First-principles data

According to r2SCAN, SbP3O9 [No. 20] has a high-frequency dielectric constant ε_∞ of 3.00, an index of refraction of 1.73, a double refraction of 0.025, a sub-gap reflectivity R of 0.072, an electronic polarizability of 16.5 Å³ per formula unit and a highest polar LO phonon frequency of 1362 cm-1.
At the HSE06 level, HoOCl [No. 129] shows a high-frequency dielectric constant ε_∞ of 3.89, an index of refraction of 1.97, a double refraction of 0.060, a sub-gap reflectivity R of 0.107 and an electronic polarizability of 5.81 Å³ per formula unit.
At the r2SCAN level, BaInGaF6 [No. 156] shows a high-frequency dielectric constant ε_∞ of 2.93, an ionic part of the relative permittivity of 22.8, an index of refraction of 1.71, a double refraction of 0.051, a sub-gap reflectivity R of 0.069 and an electronic polarizability of 12.6 Å³ per formula unit.
According to HSE06, Ba3CaMo2O9 [No. 5] has a high-frequency dielectric constant ε_∞ of 4.99, an index of refraction of 2.23, a double refraction of 0.070, a sub-gap reflectivity R of 0.146 and an electronic polarizability of 29.6 Å³ per formula unit.
According to HSE06, AuSb(PO4)2 [No. 12] has a high-frequency dielectric constant ε_∞ of 2.75, an index of refraction of 1.66, a double refraction of 0.115, a sub-gap reflectivity R of 0.061 and an electronic polarizability of 15.8 Å³ per formula unit.
According to r²SCAN+rVV10 and HSE06, (O2)BiF6 [P-1] has a high-frequency dielectric constant ε_∞ of 2.72, an ionic part of the relative permittivity of 4.80, an index of refraction of 1.65, a double refraction of 0.301, a sub-gap reflectivity R of 0.060 and an electronic polarizability of 10.5 Å³ per formula unit.
According to HSE06, Mg(BF4)2 [No. 12] has a high-frequency dielectric constant ε_∞ of 1.80, an index of refraction of 1.34, a double refraction of 0.003, a sub-gap reflectivity R of 0.021 and an electronic polarizability of 6.08 Å³ per formula unit.
At the HSE06 level, BaLa2F8 [No. 12] shows a high-frequency dielectric constant ε_∞ of 2.41, an index of refraction of 1.55, a double refraction of 0.036, a sub-gap reflectivity R of 0.047 and an electronic polarizability of 13.4 Å³ per formula unit.
According to HSE06, Ba2Mn(OH)6 [No. 14] has a high-frequency dielectric constant ε_∞ of 2.94, an index of refraction of 1.72, a double refraction of 0.009, a sub-gap reflectivity R of 0.069 and an electronic polarizability of 15.5 Å³ per formula unit.
According to r²SCAN and r²SCAN+rVV10, CuGaTeSe [Cc] has a high-frequency dielectric constant ε_∞ of 10.6, an ionic part of the relative permittivity of 2.14, an index of refraction of 3.26, a double refraction of 0.083, a sub-gap reflectivity R of 0.282 and an electronic polarizability of 17.6 Å³ per formula unit.
At the r²SCAN+U and PBEsol+U level, ZnNiSnO4 [No. 74] shows a high-frequency dielectric constant ε_∞ of 4.57, an ionic part of the relative permittivity of 5.52, an index of refraction of 2.14, a double refraction of 0.066, a sub-gap reflectivity R of 0.131 and an electronic polarizability of 10.3 Å³ per formula unit.
According to r2SCAN, Mg4TiN4 [No. 2] has a high-frequency dielectric constant ε_∞ of 5.37, an ionic part of the relative permittivity of 6.89, an index of refraction of 2.32, a double refraction of 0.075, a sub-gap reflectivity R of 0.158 and an electronic polarizability of 15.1 Å³ per formula unit.
At the r²SCAN+U level, La2ZnNiO6 [No. 148] shows a high-frequency dielectric constant ε_∞ of 8.06, an ionic part of the relative permittivity of 18.1, an index of refraction of 2.84, a double refraction of 0.030, a sub-gap reflectivity R of 0.230 and an electronic polarizability of 19.3 Å³ per formula unit.
According to HSE06, Ag2VO2(AsO4) [No. 2] has a high-frequency dielectric constant ε_∞ of 4.17, an index of refraction of 2.04, a double refraction of 0.151, a sub-gap reflectivity R of 0.118 and an electronic polarizability of 16.0 Å³ per formula unit.
At the r2SCAN level, K2PdF4 [No. 12] shows a high-frequency dielectric constant ε_∞ of 2.29, an ionic part of the relative permittivity of 2.47, an index of refraction of 1.51, a double refraction of 0.099, a sub-gap reflectivity R of 0.042 and an electronic polarizability of 8.62 Å³ per formula unit.
At the HSE06 level, BaCuAsS4 [No. 82] shows a high-frequency dielectric constant ε_∞ of 5.40, an index of refraction of 2.32, a double refraction of 0.176, a sub-gap reflectivity R of 0.159 and an electronic polarizability of 26.2 Å³ per formula unit.
According to HSE06, Mg2Cr3VS8 [No. 166] has a high-frequency dielectric constant ε_∞ of 6.60, an index of refraction of 2.57, a double refraction of 0.005, a sub-gap reflectivity R of 0.193 and an electronic polarizability of 41.3 Å³ per formula unit.
According to r²SCAN and r²SCAN+rVV10, AuSbTe [No. 15] has a high-frequency dielectric constant ε_∞ of 36.9, an ionic part of the relative permittivity of 4.44, an index of refraction of 6.08, a double refraction of 0.987, a sub-gap reflectivity R of 0.515 and an electronic polarizability of 18.0 Å³ per formula unit.
At the HSE06 level, Mn3SiO4F2 [Pnma] shows a high-frequency dielectric constant ε_∞ of 2.90, an index of refraction of 1.70, a double refraction of 0.020, a sub-gap reflectivity R of 0.067 and an electronic polarizability of 11.2 Å³ per formula unit.
Experiment gives KLiSi2O5 (phase not stated) a refractive index of 1.54 (at 589 nm, middle principal value). According to HSE06, KLiSi2O5 [No. 4] has a high-frequency dielectric constant ε_∞ of 2.35, an index of refraction of 1.53, a double refraction of 0.013, a sub-gap reflectivity R of 0.044 and an electronic polarizability of 8.72 Å³ per formula unit.
At the HSE06 level, MgHfV2O6 [No. 1] shows a high-frequency dielectric constant ε_∞ of 4.44, an index of refraction of 2.11, a double refraction of 0.067, a sub-gap reflectivity R of 0.127 and an electronic polarizability of 13.7 Å³ per formula unit.
Measurements on K2NiF4 (I4/mmm) find a refractive index of 1.432 (powder, at 589 nm, grain immersion in white light). At the r²SCAN+U and HSE06 level, layered perovskite K2NiF4 shows a high-frequency dielectric constant ε_∞ of 2.10, an ionic part of the relative permittivity of 3.86, an index of refraction of 1.45, a double refraction of 0.013, a sub-gap reflectivity R of 0.034 and an electronic polarizability of 6.71 Å³ per formula unit.
According to HSE06, O3-type NaCrS2 [R-3m] has a high-frequency dielectric constant ε_∞ of 6.25, an index of refraction of 2.50, a double refraction of 0.568, a sub-gap reflectivity R of 0.184 and an electronic polarizability of 10.9 Å³ per formula unit.
At the r²SCAN+U and PBEsol+U level, Nd2US5 [Pnma] shows a high-frequency dielectric constant ε_∞ of 8.95, an ionic part of the relative permittivity of 11.3, an index of refraction of 2.99, a double refraction of 0.077, a sub-gap reflectivity R of 0.249 and an electronic polarizability of 31.9 Å³ per formula unit.
According to HSE06, Ag2CdSiSe2S2 [No. 42] has a high-frequency dielectric constant ε_∞ of 5.97, an index of refraction of 2.44, a double refraction of 0.083, a sub-gap reflectivity R of 0.176 and an electronic polarizability of 28.5 Å³ per formula unit.
According to HSE06, FeSiP3O11 [No. 167] has a high-frequency dielectric constant ε_∞ of 2.72, an index of refraction of 1.65, a double refraction of 0.008, a sub-gap reflectivity R of 0.060 and an electronic polarizability of 17.1 Å³ per formula unit.
According to r2SCAN, LaCuS2 [No. 14] has a high-frequency dielectric constant ε_∞ of 8.23, an ionic part of the relative permittivity of 10.3, an index of refraction of 2.87, a double refraction of 0.139, a sub-gap reflectivity R of 0.233 and an electronic polarizability of 14.0 Å³ per formula unit.
According to r²SCAN and r²SCAN+rVV10, CdIn2Se4 [I-42m] has a high-frequency dielectric constant ε_∞ of 6.80, an ionic part of the relative permittivity of 3.51, an index of refraction of 2.61, a double refraction of 0.042, a sub-gap reflectivity R of 0.199 and an electronic polarizability of 31.2 Å³ per formula unit.
According to r²SCAN+U+rVV10 and HSE06, KMo2O2Cl7 [No. 15] has a high-frequency dielectric constant ε_∞ of 3.02, an ionic part of the relative permittivity of 1.52, an index of refraction of 1.74, a double refraction of 0.161, a sub-gap reflectivity R of 0.073 and an electronic polarizability of 28.7 Å³ per formula unit.
According to r²SCAN and r²SCAN+rVV10, Ba2In5As5 [No. 62] has a high-frequency dielectric constant ε_∞ of 12.8, an ionic part of the relative permittivity of 8.90, an index of refraction of 3.58, a double refraction of 0.108, a sub-gap reflectivity R of 0.318 and an electronic polarizability of 64.8 Å³ per formula unit.
According to r2SCAN, LaYCu2O2S2 [No. 99] has a high-frequency dielectric constant ε_∞ of 6.60, an ionic part of the relative permittivity of 14.5, an index of refraction of 2.57, a double refraction of 0.219, a sub-gap reflectivity R of 0.193 and an electronic polarizability of 19.9 Å³ per formula unit.
Experiment gives MoO3 (Pnma) an electronic permittivity of 5.31 and a refractive index of 2.3. At the HSE06 level, MoO3 [No. 63] shows a high-frequency dielectric constant ε_∞ of 4.68, an index of refraction of 2.16, a double refraction of 0.434, a sub-gap reflectivity R of 0.135 and an electronic polarizability of 7.51 Å³ per formula unit.